According to DFT (r2SCAN), neutral V_{O} in Sc3RhO6 in R-3 (O-rich growth conditions) has a formation energy of 4.4 eV.
According to r²SCAN+U, scaled to measurement, cubic perovskite CsCaF3 in Pm-3m has an energy of Mn²⁺'s emission from r2SCAN+U of 2.23 eV.
At the DFT (PBEsol) level, Nb2Cu in Fmmm shows a net magnetic moment of 0.0 μB/atom.
According to DFT (r2SCAN), the Tb2Ir2Hg (001) surface in C2/c has a surface energy of 1.4 J/m2.
At the DFT (r2SCAN) level, the Pr2InGe2 (210) surface in P4/mbm shows a work function of 3.8 eV.
At the DFT (PBEsol) level, tantalum monoxide (TaO) in Pm-3m shows a density of 13.33 g/cm³, an energy above competing phases of -11 meV/atom and a states at Fermi level of 0.31 per eV per atom.
At the evGW0 level, Na4Ge2Si3O12 in R-3c shows a calculated band gap of 7.6 eV.
According to r²SCAN+D4, the 1T-rhodium ditelluride (0001) surface in P-3m1 has a work function of 5.2 eV.
At the DFT (r2SCAN) level, neutral V_{Mn} in D023 MnPd3 in I4/mmm (Mn-rich growth conditions) shows a formation energy of 2.7 eV.
According to r²SCAN+rVV10, Li2CaTiO4 in I-42m has a density of 3.14 g/cm³, an energy above competing phases of 35 meV/atom and a cohesive energy of 5.69 eV/atom.
At the DD-r²SCANH with spin-orbit coupling level, hexagonal La2O3 in P-3m1 shows a calculated band gap of 6.0 eV. Experiment gives La2O3 (P-3m1) a band gap of 5.5 eV (optical edge).
According to DFT (r2SCAN), TiAl3-type TaGa3 has a density of 10.41 g/cm³, an energy above competing phases of 5 meV/atom, a cohesive energy of 4.32 eV/atom and a states at Fermi level of 0.16 per eV per atom.
At the DFT (r2SCAN) level, Zr4CuN2 in I4/mmm shows a volume of 15 Å³/atom.
At the DFT (r2SCAN) level, the (111) surface of NiZnSb in F-43m (no spin) shows a surface energy of 1.0 J/m2.
According to DFT (r2SCAN), Gd4SiTe3 in I4/mmm has a shear modulus of 37 GPa and a Young's modulus of 92 GPa.
According to PET-MAD, the NdZnGa3 (112) surface in I4mm has an adsorption energy of whole H2 by a learned potential, which relaxed the structures of -0.09 eV.
According to DFT (r2SCAN), Ruddlesden-Popper Sr3Hf2O7 in Cmc2_1 has a density of 6.95 g/cm³, an energy above competing phases of 6 meV/atom and a cohesive energy of 6.70 eV/atom.
At the derived from HSE06, and from the study of self-trapping (r²SCAN, with the carrier's self-interaction removed), with any spin-orbit correction level, Zn2SiS4 in I-42m shows a calculated band gap, with any spin-orbit shift, less the depth of the self-trapped hole's level of 3.34 eV.
At the DFT (r2SCAN) level, Sc2Cu5Ga3 in Cmc2_1 shows a volume of 15 Å³/atom.
According to r²SCAN+U, LiCrMo2O8 in P-1 has a net magnetic moment of 0.0 μB/atom.
At the r²SCAN+D4 level, YCI in C2/m shows a density of 5.07 g/cm³, an energy above competing phases of -13 meV/atom and a states at Fermi level of 0.34 per eV per atom.
At the r²SCAN+U level, Ba24OsV7O40 in I-4m2 shows a volume of 18 Å³/atom.
According to r²SCAN, against HSE06's band edges, Ca_{Zr} in orthorhombic perovskite lead zirconate in Pbam has a defect's deepest level, from the nearer band edge of 0.72 eV, a peak of the defect's emission of 2.41 eV and a defect's classical barrier to capture of 1.54 eV.
According to r²SCAN+rVV10, neutral V_{Pd} in PdSnSe3 in C2/m (Pd-rich growth conditions) has a formation energy of 2.2 eV.
According to DFT (r2SCAN), Hf2Sn in I4/mcm has a shear modulus of 68 GPa and a Young's modulus of 172 GPa.
According to DFT (r2SCAN), Zn16TcSi15O48 in P1 has a volume of 11 Å³/atom.
At the DFT (r2SCAN) level, the Nb2W3Mo4 (103) surface in I4/mmm shows a surface energy of 3.5 J/m2.
At the RPBE level, the (010) surface of BaMn2O3 in Immm shows an adsorption energy of H by RPBE of 0.33 eV.
At the DD-r²SCANH level, Dy3Ag3Bi4 in I-43d (remark: 4f levels left out) shows a calculated band gap of 0.8 eV.
At the RPBE level, the (211) surface of La4Sb3 in I-43d shows an adsorption energy of O by RPBE of -3.068 eV.
According to DFT (r2SCAN), Y4HfN5 in I4 (remark: 100% if the elements aren't told apart) has a share of the equilibrium shape on its main form of face of 66 %.
At the r²SCAN+DMFT at 600 K with a fixed double counting level, Mn3Fe in Pmmm (double counting: fixed, kelvin: 600) shows a magnetic ions' share of the states at the poorer edge of the gap by DMFT, taken as 0 if there is no gap or a wide band sets it of 0.00 %.